r2SCAN+rVV10 run on orthorhombic LiMnO2 [Fddd, No. 70] finished: largest spin moment on one atom = 3.365 μB; vs observed: LiMnO2 (Pmmn): ordered moment = 3.69 μB (for Mn, at 11 K, by neutron diffraction, on a powder)